CsNiF3 in Pm-3m by r²SCAN (remark: not the ground state; doubtful) -> m$_{e}$* 1.86 m0
Cs2AuIrCl6 in Fm-3m by SevenNet-l3i5 (machine-learned potential) -> frequency of the lowest Γ-point optical mode (negative values denote imaginary frequencies) 20.36 cm-1
CuAu$_{7}$ in Fmmm, no. 69 by HSE -> bulk elastic modulus 145 GPa
CuNi$_{2}$Se$_{6}$ in C2/m, no. 12 by GGA-PBEsol -> ΔE$_{f}$ -0.23 eV per atom
SnMn$_{3}$ in P6$_{3}$/mmc, no. 194, at a pressure of 6 GPa by HSE12s -> D(E) averaged from about 0.2 eV below to about 0.2 eV above E$_{F}$ 0.453 states/eV per atom, electron spin polarization in an energy window around E$_{F}$ -47.59 %, largest local magnetic moment (spin contribution) 3.821 Bohr magnetons [experiment: SnMn3 (P63/mmc) at ambient pressure: ordered moment = 3 μB (for Mn, by neutron diffraction)]
Al$_{12}$RuCu in R$\bar{3}$, no. 148 by MACE-MPA-0 (machine-learned potential) -> ΔE$_{f}$ -0.12 eV per atom
Pb2YNbO6 in C2/m by r²SCAN -> m$_{e}$* 0.34 m0
Sr$_{6}$SSe$_{3}$Te$_{2}$ in C2/m, no. 12, at the lattice parameters of Ba$_{6}$SSe$_{3}$Te$_{2}$ by PBE0 -> computed band gap 3.53 eV
Mn$_{5}$VTa$_{4}$ in P4/mmm, no. 123 by WC -> computed band gap 0.00 eV
Ga$_{8}$Mn$_{3}$Hf in P3m1, no. 156 by WC -> total magnetic moment per atom 0.88 μ_B/atom
Cd7Se5Te2 in R3m by MACE-MPA-0 (machine-learned potential) -> Voigt–Reuss–Hill shear modulus 13.14 GPa, Young's modulus (Voigt–Reuss–Hill average) 35.33 GPa, second-order elastic constant C$_{11}$ 59.96 GPa, second-order elastic constant C$_{12}$ 29.06 GPa, second-order elastic constant C$_{13}$ 24.71 GPa, second-order elastic constant C$_{33}$ 63.85 GPa
AgSb2Br12 in P-1 by HSE06+D3(BJ) -> D(E) averaged from about 0.4 eV below to about 0.4 eV above E$_{F}$ 0.200 states/eV per atom